Computed values

1. Cs2KNaH4 [No. 10]: DFT-r2SCAN volume per atom 25 Å³ per atom
2. MgPdAuZn [No. 47]: DFT-r2SCAN volume per atom 16 Å³ per atom
3. La5CoGa [No. 15]: DFT-r2SCAN volume per atom 30 Å³ per atom
4. CuCoF4 [No. 140]: r2SCAN+U volume per atom 11 Å³ per atom
5. NaCdIrCl6 [No. 163]: r2SCAN+rVV10 volume per atom 23 Å³ per atom
6. AgAsS3 [No. 62]: r2SCAN+rVV10 volume per atom 24 Å³ per atom
7. LiTlMoF6 [No. 5]: r2SCAN+U volume per atom 17 Å³ per atom
8. Ba3PuNb2O9 [No. 164]: DFT-r2SCAN volume per atom 15 Å³ per atom
9. Pb2BiF11 [No. 72]: DFT-r2SCAN volume per atom 16 Å³ per atom
10. Ti2ZnC [No. 166]: DFT-r2SCAN volume per atom 14 Å³ per atom
11. Sr2BiNbO6 [No. 99]: DFT-r2SCAN volume per atom 16 Å³ per atom
12. cobalt ditelluride [No. 186]: r2SCAN+rVV10 volume per atom 23 Å³ per atom [observed: CoTe2 (Pnnm): volume = 21.60 Å³/atom (diffraction)]
13. Cs6Cr2O7 [No. 14]: r2SCAN+U volume per atom 23 Å³ per atom
14. Hf2AuAl2 [No. 127]: DFT-r2SCAN volume per atom 18 Å³ per atom
15. Ce2Pd21Si6 [No. 225]: DFT-r2SCAN volume per atom 16 Å³ per atom
16. LaCu5 [No. 216]: DFT-r2SCAN volume per atom 15 Å³ per atom